Computed values

We ran DFT (PBE) on Ba2LaTaO6 in R-3 (-2% biaxial strain in the (0001) plane) and found that its theoretical energy band gap is 3.76 eV. We ran HSE06@PBE on Al1 As1 Ga1 Sb1 in P3m1 (-2% biaxial strain in the (0001) plane) and found that its theoretical E_g^dir is 1.034 eV. Experiment gives In (I4/mmm) at ambient pressure a volume of 26.14 Å³/atom (diffraction). We ran DFT (PBE) on indium in I4/mmm (at 3 GPa) and found that its V/N is 25.7 A^3/atom. We ran PBE+D3(BJ) on HfSSe in P2/m (+1.5% biaxial strain in the (100) plane) and found that its lattice parameter along the a axis is 5.921 Å, its lattice parameter b is 3.712 Å, its c is 6.415 Å, its density is 6.821 g/cm^3, its average nearest-neighbor distance ⟨d_NN⟩ is 2.591 Å and its d_min(Se–first shell) is 2.671 Å. When O5 Sb1 V1 in Amm2 (+6.75% shear strain between [001] and [010]) is calculated with DFT (PBE), the theoretical E_g^dir is 1.369 eV. We ran DFT (PBE) on C2 Mo1 Si1 in P63mc (remark: doubtful: it includes the strain energy of another functional's geometry) and found that its formation energy is 0.27 eV atom⁻¹. We ran DFT (PBEsol) on BaSrRu2O6 in Pmma (Pmma order with 33% unlike pairs) and found that its formation energy is -1.87 eV atom⁻¹. When a two-dimensional (2D) nanosheet of ordered TiS1.5Se0.5 is calculated with HSE06 hybrid DFT (remark: doubtful: this k-mesh is coarse for a metal), the E_vac − E_VBM is 5.90 eV. We ran rigid-ion Morse (force field) on O12 Sr4 Ti3 Zr1 in Pmmm and found that its V/N is 12.7 A^3/atom. We ran r2SCAN+rVV10 on gold in Im-3m and found that its density of states N(E) averaged over approximately E_F ± 0.2 eV is 0.270 states/eV per atom, its average band velocity magnitude at E_F is 14.70 10⁵ m/s, its elastic constant C11 is 153.8 GPa, its elastic constant C12 is 163.6 GPa and its elastic constant C44 is 60.54 GPa. We ran SevenNet-0+D3(BJ) (machine-learned potential) on Al1 In1 O3 in P63/mmc (at 3 GPa) and found that its V/N is 10.9 A^3/atom. We ran PBEsol+SOC on ordered TiSi0.75Ge0.25 in P2/m (+2% biaxial strain in the (100) plane, other dimensions held) and found that its density of states N(E) averaged over approximately E_F ± 0.2 eV is 0.551 states/eV per atom. We ran HSE06 hybrid DFT on a two-dimensional (2D) nanosheet of ordered GaTe0.5Se0.5 (remark: doubtful) and found that its E_vac − E_VBM is 5.84 eV. As measured, unstrained MgTe (P63mc) has a volume of 33.00 Å³/atom (diffraction). When wurtzite magnesium telluride in P63mc (-1% biaxial strain in the (0001) plane) is calculated with r2SCAN meta-GGA, the V/N is 33.3 A^3/atom. When Cd2 Mg1 Mn3 Te6 in P4/mmm is calculated with DFT-LDA, the density of states N(E) averaged over approximately E_F ± 0.4 eV is 0.422 states/eV per atom, the spin polarisation near the Fermi level is -13.06 % and the largest atomic spin magnetic moment is 4.461 μB. We ran r2SCAN meta-GGA on delafossite CuTaN2 in R-3m (+0.8% biaxial strain in the (10-10) plane) and found that its strain component in the direction normal to (10-10) is -0.464 %.